{"formula": "In3Ga5As8", "sg": "R3m", "case": "R3m order with 12% unlike pairs", "xc": "r²SCAN", "volume [Å3/atom]": 24.9}
{"formula": "Pt5Cu", "sg": "P-62m", "xc": "r²SCAN", "volume [Å3/atom]": 14.9}
{"formula": "Sr-Au-In compound SrAuIn₃", "sg": "I4mm", "xc": "r²SCAN+D3(BJ)+SOC", "volume [Å3/atom]": 25.7}
{"formula": "palladium nickel germanide (PdNiGe)", "sg": "P4/nmm", "xc": "r²SCAN+rVV10", "volume [Å3/atom]": 13.3}
{"formula": "Ca-Cu-Zn compound Ca₄Cu₃Zn", "sg": "Pmm2", "xc": "r²SCAN", "volume [Å3/atom]": 24.4}
{"formula": "Au3Cu", "sg": "Pm-3m", "case": "+1% biaxial strain in the (110) plane", "xc": "PET-OMat-S (machine-learned potential)", "volume [Å3/atom]": 16.6, "measured": "unstrained Au3Cu (Pm-3m): volume 15.58 Å³/atom (diffraction)"}
{"formula": "Mn₂LaSi₂N", "sg": "Cmmm", "case": "ε_[100] = -1%, uniaxial", "xc": "MACE-MPA-0 (machine-learned potential)", "volume [Å3/atom]": 14.2}
{"formula": "Mo₂WTiSi₂Ge₆", "sg": "Imm2", "xc": "MACE-MPA-0 (machine-learned potential)", "volume [Å3/atom]": 15.0}